DFT results

## RuCoGa2 (space group Fm-3m)
WC results
volume: 13 Å³ per atom

## wurtzite aluminum arsenide (space group P63mc), +3% biaxial strain in the (0001) plane
SevenNet-0 (machine-learned potential) results
volume: 25 Å³ per atom
observed: unstrained AlAs (F-43m): volume = 22.67 Å³/atom (diffraction)

## TaNbN (space group Cm), -1.6% biaxial strain in the (001) plane
DFT-PBE results
volume: 13 Å³ per atom

## Li2ZnSnSe4 (space group I-4), +1% biaxial strain in the (001) plane
DFT-PBE results
volume: 26 Å³ per atom
observed: unstrained Li2ZnSnSe4 (Pc): volume = 24.45 Å³/atom (296 K, diffraction)

## IrSn2 (space group Fm-3m)
PET-OMat-S (machine-learned potential) results
volume: 22 Å³ per atom
observed: volume = 21.22 Å³/atom (diffraction)

## TiNbN2 (space group P4/mmm), -1.6% biaxial strain in the (001) plane
WC results
volume: 10 Å³ per atom

## Cd2HgSe3 (space group I-4m2)
vdW-DF-cx results
volume: 29 Å³ per atom

## cubic CaVO3 (space group Pm-3m), at 12 GPa
DFT (LDA) results
volume: 10 Å³ per atom

## PdNiGe2 (space group Pmn21), +1.2% uniaxial strain along [010]
PET-OMat-S (machine-learned potential) results
volume: 15 Å³ per atom

## HgZn3Se2Te2 (space group P3m1), +1.5% biaxial strain in the (0001) plane
PET-OMAD-S (machine-learned potential) results
volume: 27 Å³ per atom

## Fe3CoPtNi (space group P4mm)
EAM (force field) results
remark: doubtful: it relaxed to a cell whose proportions differ from the given one's by over 8%
volume: 12 Å³ per atom

## zirconium silicate (space group P4/nbm)
DFT-PBE results
volume: 10 Å³ per atom
observed: ZrSiO4 (I41/amd): volume = 10.93 Å³/atom (diffraction)

## SnGe4Te5 (space group I4/mmm), at 4 GPa
PET-OMat-S (machine-learned potential) results
volume: 26 Å³ per atom

## WMo3S8 (space group Cm)
r²SCAN+D3(BJ)-ATM results
volume: 18 Å³ per atom

## BeGeAs2 (space group I-42d)
MS2 results
volume: 20 Å³ per atom

## HfZr2TiO8 (space group Pmm2), at 2.5 GPa
DFT (LDA) results
volume: 10 Å³ per atom

## aluminum antimonide (space group Pmmn), +1.6% biaxial strain in the (100) plane
DFT-PBE results
volume: 24 Å³ per atom
observed: unstrained AlSb (F-43m): volume = 28.86 Å³/atom (diffraction)

## Na2NiCl4 (space group I41/amd), +1.5% biaxial strain in the (001) plane
PET-OMat-S (machine-learned potential) results
volume: 24 Å³ per atom

## B2 MoW (space group Pm-3m)
DFT-PBE results
volume: 16 Å³ per atom

## WAl4 (space group Cm), +1% biaxial strain in the (010) plane
PET-OMat-S (machine-learned potential) results
volume: 16 Å³ per atom

## VIrSi2 (space group Pmc21), -1% biaxial strain in the (001) plane
DFT-PBEsol results
volume: 13 Å³ per atom

## MgAl3 (space group Cmmm)
WC results
volume: 18 Å³ per atom

## ZrHf3C3Sn (space group P3m1), at 6 GPa
DFT-PBEsol results
volume: 16 Å³ per atom

## Zn3SeTe2 (space group Imm2)
PET-MAD-S 1.6 (machine-learned potential) results
volume: 26 Å³ per atom

## Sr3ZrTi2O9 (space group P4/mmm), -1.5% biaxial strain in the (001) plane
DFT-PBE results
volume: 13 Å³ per atom

## AgW (space group Pm-3m)
DFT-PBEsol results
volume: 16 Å³ per atom

## AlBP2 (space group P-3m1), at 4 GPa
PBE+D3(BJ) results
volume: 14 Å³ per atom

## HfWO5 (space group I4mm), at 20 GPa
DFT-PBEsol results
volume: 14 Å³ per atom

## zinc-blende ZnS (space group F-43m)
DFT (LDA) results
volume: 19 Å³ per atom
observed: volume = 19.09 Å³/atom (diffraction)

## Ta2VCN2 (space group Amm2)
DFT-PBE results
volume: 11 Å³ per atom

## BiAlO3 (space group Pmm2), at 6 GPa
WC results
remark: doubtful
volume: 11 Å³ per atom

## HfCo6Ge6 (space group P6/mmm), -1.6% uniaxial strain along [1-100]
SevenNet-l3i5 (machine-learned potential) results
volume: 13 Å³ per atom